CaLa2Sn [P4/mmm] by DFT-r2SCAN -> mean net atomic charge of Ca from Bader analysis 1.14 e, mean net atomic charge of La from Bader analysis 0.48 e, mean net atomic charge of Sn from Bader analysis -2.11 e
Ti3Cu4Si2 [P-62m] by DFT-r2SCAN -> atomic volume 13.5 Å3/atom
BaAsH [P21/m] by r2SCAN with spin–orbit coupling -> valence-band spin splitting Δ_v 0.00 meV, VB spin-splitting coefficient α 0.00 eV Å, conduction-electron spin splitting 0.00 meV, coefficient α of the linear-in-k spin splitting in the conduction band 0.00 eV Å
Tl2HgTcCl8 [P-1] by r2SCAN+rVV10 -> ΔE_f -1.10 eV/atom
Pt2NbAl [P4/mmm] by DFT-r2SCAN -> ω_p 5.61 eV, v_F,rms 5.68 ×10⁵ m/s, resistivity–mean free path product (ρλ) 9.59 ×10⁻¹⁶ Ω m², lowest Drude plasma frequency 4.74 eV, maximum plasma energy ħω_p 6.00 eV, product of bulk resistivity and mean free path (ρ_0λ) along the optimal axis 8.28 ×10⁻¹⁶ Ω m²
PbMgNiF6 [P-31c] by r2SCAN+U -> conduction-band effective mass 9.50 m_e
Cd(SeH)Br [C2/m] by r2SCAN+rVV10 -> ΔE_f -0.54 eV/atom
Hf2ZrRh4Si4 [Immm] by DFT-r2SCAN -> Im ε_inter at ħω = 0.5 eV 41, Im ε_inter at ħω = 0.75 eV 21, Im ε_inter at ħω = 1 eV 16, Im ε_inter at ħω = 1.25 eV 23, Im ε_inter at ħω = 1.5 eV 24, Im ε_inter at ħω = 2 eV 20
Ca6PdAg [I4/mmm] by DFT-r2SCAN -> L* 88, CIELAB red-green coordinate a* -2, b* 17, chroma C* 17
Pd8CuIn2 [C2/m] by DFT-r2SCAN -> ρλ figure of merit along the worst transport axis 17.8 ×10⁻¹⁶ Ω m²
Na2RuOsO6 [P21/c] by DFT-r2SCAN -> theoretical band gap E_g 0.05 eV
RbFeScS3 [Cmcm] by DFT-r2SCAN -> ΔE_f -1.53 eV/atom
CoIr [P4/mmm] by DFT-r2SCAN -> atomic volume 12.6 Å3/atom
Ba3Zn3Ga [C2/m] by DFT-r2SCAN -> g(E_F) 0.66 per eV per atom
Ca3Mg2Zn [P4/mmm] by DFT-r2SCAN -> real permittivity ε′ at 633 nm -7.0, imaginary permittivity ε″ at 633 nm 9.7
Cu2PtF6 [C2/c] by r2SCAN+U+rVV10 -> average Bader volume per Cu atom 10.2 Å3, average Bader volume per Pt atom 15.7 Å3, average Bader volume per F atom 12.4 Å3
CaMg30MnO32 [P4/mmm] by r2SCAN+U -> number of electrons in occupied 3d states per Mn atom 5.2, Mn 3d-band center vs. VBM (occupied states) -2.52 eV, number of electrons in occupied 2p states per O atom 5.5, O 2p-band center vs. VBM (occupied states) -3.71 eV
ScNi6Sn6 [P6/mmm] by DFT-r2SCAN -> optical absorption per unit volume of a small spherical particle in water between 400 and 700 nm 13 μm²/μm³, optical absorption per unit volume of a small spherical particle in water between 700 and 1350 nm 5.4 μm²/μm³
SrAuF4 [I4/mcm] by DFT-HSE06 -> theoretical band gap E_g 3.06 eV
Th3P4-type Th3Sb4 by r2SCAN+rVV10 -> atomic volume 29.9 Å3/atom; vs experiment: volume = 29.51 Å³/atom (diffraction)
Ba4Bi3O11 [Amm2] by DFT-r2SCAN -> closest Bi–O contact distance 1.99 Å, closest Ba–O contact distance 2.54 Å
KCo3Fe(PO4)3 [Pnnm] by r2SCAN+U shifted to the HSE06 gap -> refractive index n along [100] at λ = 589 nm 1.72, refractive index n_b at 589 nm 1.70, RI at 589 nm (along c) 1.72
B6As [R-3m] by DFT-r2SCAN -> average Bader volume per B atom 7.7 Å3, average Bader volume per As atom 18.6 Å3
Ba2Pt6AlGe [C2/m] by DFT-r2SCAN -> ρλ figure of merit along the worst transport axis 53.2 ×10⁻¹⁶ Ω m²